Within BEEF-vdW, Cd4S2SeTe (No. 156) is found to have an average volume per atom of 30.1 A^3/atom.

Within r2SCAN+D3(BJ), HfSn2S5Se (No. 156) is found to have an average volume per atom of 23.2 A^3/atom.

Within DFT (PBEsol), PtPdCo3Ni (No. 160) is found to have an average volume per atom of 12.0 A^3/atom.

Within DFT-LDA, BeCdSeTe (No. 25) ((100) in-plane biaxial strain of +1.5%) is found to have an average volume per atom of 24.6 A^3/atom.

Within r2SCAN meta-GGA, Sc2SeS (No. 160) is found to have an average volume per atom of 19.0 A^3/atom.

Within r2SCAN meta-GGA, SnHfO3 (No. 160) is found to have an average volume per atom of 14.4 A^3/atom.

CuPtF6 (No. 148) (-2% [0001] uniaxial strain) was studied in r2SCAN meta-GGA, where its average volume per atom equals 12.1 A^3/atom. Measurements on unstrained CuPtF6 (P-1) find a volume of 12.28 Å³/atom (diffraction).

Ca2STe (No. 123) was studied in HSE06 hybrid DFT, where its average volume per atom equals 28.1 A^3/atom.

Within DFT-LDA, CsI2 (No. 12) is found to have an average volume per atom of 47.3 A^3/atom.

CaTaNO2 (No. 140) was studied in mBEEF, where its average volume per atom equals 12.2 A^3/atom.

Within PET-OMat-S (machine-learned potential), chalcopyrite ZnGeAs2 (No. 122) is found to have an average volume per atom of 23.6 A^3/atom. In the lab, ZnGeAs2 (I-42d) shows a volume of 22.40 Å³/atom (diffraction).

zinc-blende CdSe (F-43m) (+1.5% biaxial strain in the (111) plane) was studied in DFT-LDA, where its average volume per atom equals 27.4 A^3/atom. As measured, unstrained CdSe (P63mc) has a volume of 28.05 Å³/atom (diffraction).

MoCo5RhGa (No. 47) was studied in r2SCAN meta-GGA (remark: doubtful), where its average volume per atom equals 11.9 A^3/atom.

TaIrGe (F-43m) was studied in PET-MAD-S 1.6 (machine-learned potential), where its average volume per atom equals 18.0 A^3/atom.

Within DFT (PBEsol), HgSiSe (No. 31) is found to have an average volume per atom of 22.0 A^3/atom.

Within PET-OMAD-S (machine-learned potential), Nb2GaC (No. 166) is found to have an average volume per atom of 14.3 A^3/atom.

K2CaCdSb2 (No. 115) (+2.4% [100] uniaxial strain) was studied in AM05, where its average volume per atom equals 34.8 A^3/atom.

Within DFT (PBEsol), Ti4FeNi (P4/mmm) is found to have an average volume per atom of 13.9 A^3/atom.

Within r2SCAN meta-GGA, NbAg4 (No. 87) ((001) in-plane biaxial strain of -1%) is found to have an average volume per atom of 17.2 A^3/atom.

Within PET-MAD-S 1.6 (machine-learned potential), TaAu5 (No. 189) is found to have an average volume per atom of 17.4 A^3/atom.

Hf3GeO8 (No. 47) was studied in r2SCAN meta-GGA, where its average volume per atom equals 11.8 A^3/atom.

K3O4F (No. 139) was studied in HSE06 hybrid DFT, where its average volume per atom equals 17.7 A^3/atom.

bcc Au was studied in MACE-MPA-0 (machine-learned potential), where its average volume per atom equals 18.2 A^3/atom. In experiments on Au (Fm-3m), the volume is 16.88 Å³/atom (293 K, diffraction).

Nb3Rh (Pm-3n) was studied in DFT-LDA, where its average volume per atom equals 16.3 A^3/atom. Experimentally, Nb3Rh (Pm-3n) has a volume of 16.73 Å³/atom (diffraction).

Within DFT (PBEsol), Ca2SSe (R-3m) (-1.5% biaxial strain in the (0001) plane) is found to have an average volume per atom of 23.4 A^3/atom.

Ba5CaGa2O2 (No. 139) was studied in r2SCAN+D4, where its average volume per atom equals 30.0 A^3/atom.

Hg4SiGe3Te4 (No. 156) ((0001) in-plane biaxial strain of -2.25%) was studied in DFT (PBEsol), where its average volume per atom equals 24.9 A^3/atom.

Nb2CrMn (No. 225) was studied in DFT (PBEsol), where its average volume per atom equals 14.1 A^3/atom.

Nb2RuCu (No. 225) was studied in BEEF-vdW, where its average volume per atom equals 15.9 A^3/atom.

rocksalt PbTe (No. 225) (+0.75% [110] uniaxial strain) was studied in PET-OMat-S (machine-learned potential), where its average volume per atom equals 35.6 A^3/atom. Experimentally, unstrained PbTe (Fm-3m) has a volume of 33.36 Å³/atom (120 K, diffraction).

CaZrRhAl (No. 216) was studied in PET-OMat-S (machine-learned potential), where its average volume per atom equals 18.6 A^3/atom.

Au2HgGeS2Se2 (C2) was studied in r2SCAN0, where its average volume per atom equals 27.2 A^3/atom.